DFT results

crystal; space group; case; measured; functional; remark; result
NbNi7 intermetallic; P-6m2, No. 187; copper dopant on a nickel site (site 3 of 3), 1 in 21; -; DFT (PBEsol); -; density of states within about 0.4 eV of the Fermi energy 1.286 states/eV per atom
IrRh2S8; P-1; -; -; DFT (PBEsol); -; "density of states within about 0.4 eV of the Fermi energy 0.393 states/eV per atom; ΔH_mix relative to Ir3S8 (R-3) and Rh3S8 (R-3) 1.790 meV atom⁻¹"
AlInNSb; P3m1, No. 156; -; -; DFT (PBEsol); -; density of states within about 0.4 eV of the Fermi energy 0.237 states/eV per atom
AuIn6Bi2 intermetallic; P2/m, No. 10; (110) facet, 7.6 Å film; -; DFT-LDA; -; electron work function 4.19 eV
Ca5PdAu4 intermetallic; P4/mmm, No. 123; (110) facet, 5.0 Å film; -; DFT (PBEsol); -; density of states within about 0.2 eV of the Fermi energy 0.623 states/eV per atom
IrPt2CuAl8; C222; neutral Cu-on-Al antisite (next to 11 Al, 2 Cu and 2 Pt), 36-atom cell, from the pure elements; -; r2SCAN meta-GGA; -; ΔEf 0.42 eV
lithium osmium oxide Li3OsO4; C2/m, No. 12; (010) facet, 5.8 Å film; -; r2SCAN meta-GGA; not the ground state; surface energy γ 1.24 J m-2
EuBrI; Pnma; -; -; DD-RSH-CAM; -; "calculated largest eigenvalue gap in the neighborhood of the Fermi level 4.355 eV; calculated ε(lowest unoccupied) − ε(highest occupied) 4.355 eV; maximum local spin moment 7.002 μB"
gold gallium telluride AuGa5Te8; C2, No. 5; neutral interstitial gallium, 56-atom cell, from the pure elements; -; HSE06 hybrid DFT; doubtful: it includes the strain energy of another functional's geometry; ΔEf 1.48 eV
zirconium titanium oxide ZrTi3O8; P-4m2, No. 115; neutral missing titanium atom (site 1 of 2), 48-atom cell, from the pure elements; -; optPBE-vdW; doubtful: it includes the strain energy of another functional's geometry; ΔEf 15.81 eV
gallium aluminum nitride Ga2Al3N5; Imm2, No. 44; silicon dopant on a gallium site, 1 in 10; Al0.6Ga0.4N (alloy, wurtzite, P63mc): band gap = 4.72 eV (film, 295 K, optical transmission); HLE16; -; "calculated largest eigenvalue gap in the neighborhood of the Fermi level 3.749 eV; calculated ε(lowest unoccupied) − ε(highest occupied) 0.000 eV"
LuBiO2; R-3m; (11-20) surface, 6.8 Å film; -; r2SCAN meta-GGA; -; surface energy γ 1.02 J m-2
Sc4Cu5Ag intermetallic; Amm2, No. 38; -; -; SG4; -; E_f -0.21 eV per atom
MnFePt2Ni8 intermetallic; C2/m, No. 12; -; -; DFT (PBEsol); -; bulk modulus B 226 GPa
strontium platinum hydride SrPtH4; Immm, No. 71; (001) facet, 10.5 Å film; -; DFT (PBEsol); -; calculated energy gap 1.69 eV
LuInI6; C2; sheet, 1 layer; -; r2SCAN+D3(BJ); doubtful; electron effective mass 1.19 m0
vanadium tungsten tantalum sulfide VW2TaS8; P3m1, No. 156; neutral missing tungsten atom (site 2 of 2), 36-atom cell; -; HSE06+D3(BJ); -; "density of states within about 0.4 eV of the Fermi energy 0.104 states/eV per atom; spin polarization P close to the Fermi level -10.67 %; maximum local spin moment 1.177 μB"
Mo2RhPt intermetallic; P4/mmm, No. 123; neutral missing molybdenum atom, 32-atom cell, from the pure elements; -; HSE06 hybrid DFT; doubtful: it includes the strain energy of another functional's geometry; ΔEf 2.62 eV
yttrium bismuth sulfide Y5Bi4S; I4/m, No. 87; (110) facet, 20.4 Å film; -; HSEsol; -; calculated energy gap 0.00 eV
Ti3Ru2Sn3 intermetallic; P-62m, No. 189; (10-10) facet, 12.6 Å film; -; DFT (PBEsol); -; surface energy γ 1.84 J m-2
Th3P4-type As4Th3; -; -; band gap = 0.43 eV (experimental value quoted from the Gmelin handbook); r2SCAN meta-GGA; -; "calculated largest eigenvalue gap in the neighborhood of the Fermi level 0.544 eV; calculated ε(lowest unoccupied) − ε(highest occupied) 0.544 eV"
Ba2SrPd intermetallic; Immm, No. 71; (010) facet, 6.1 Å film; -; r2SCAN meta-GGA; -; electron work function 2.28 eV
Pd4AuSn; C2/m; -; -; r2SCAN meta-GGA; -; calculated energy gap 0.00 eV
tantalum niobium indium carbide TaNbInC; P-6m2, No. 187; neutral missing carbon atom, 32-atom cell, from the pure elements; -; HSE06 hybrid DFT; doubtful: it includes the strain energy of another functional's geometry; ΔEf 2.49 eV
Zr4Ag intermetallic; I4/m, No. 87; (101) facet, 10.7 Å film; -; r2SCAN meta-GGA; -; density of states within about 0.2 eV of the Fermi energy 1.132 states/eV per atom
CdSSn5Te5; Cm, No. 8; -; -; HSE06 hybrid DFT; -; calculated energy gap 0.52 eV
niobium tungsten molybdenum carbide NbWMo2C2; P21, No. 4; (001) facet, 18.2 Å film; -; HSE06 hybrid DFT; -; density of states within about 0.2 eV of the Fermi energy 0.461 states/eV per atom
ZrNbRu2; P4/mmm; Ti substituting for Zr, 1 in 8; -; HSE06 hybrid DFT; -; energy of substitution -0.19 eV
manganese iron cobalt germanide Mn3FeCoGe3; P6322, No. 182; -; -; MACE-MPA-0 (machine-learned potential); -; "Voigt–Reuss–Hill shear modulus 62.36 GPa; VRH Young's modulus 156.6 GPa; maximum phonon frequency at Γ (simulation cell) 310.1 1/cm; ΔH_mix relative to Mn3Fe2Ge3 (P63/mcm) and Mn3Co2Ge3 (P63/mcm) 5.828 meV atom⁻¹; Voigt-Reuss-Hill Poisson ratio ν_VRH 0.255; longitudinal wave velocity of the polycrystalline aggregate 4.897 km s⁻¹"
potassium palladium hydride K2PdH6; Fm-3m, No. 225; -; -; DFT (PBEsol); -; "longitudinal wave velocity of the polycrystalline aggregate 3.490 km s⁻¹; polycrystalline transverse sound velocity 1.956 km s⁻¹; Debye characteristic temperature from elastic data 265.1 K"
iron boride FeB2; P63/mmc, No. 194; (10-10) facet, 9.6 Å film; -; r2SCAN meta-GGA; -; "density of states within about 0.2 eV of the Fermi energy 0.225 states/eV per atom; spin polarization P close to the Fermi level -8.40 %; maximum local spin moment 2.135 μB"
ZrRuIrAl intermetallic; F-43m, No. 216; -; -; DFT (PBEsol); -; E_f -0.87 eV per atom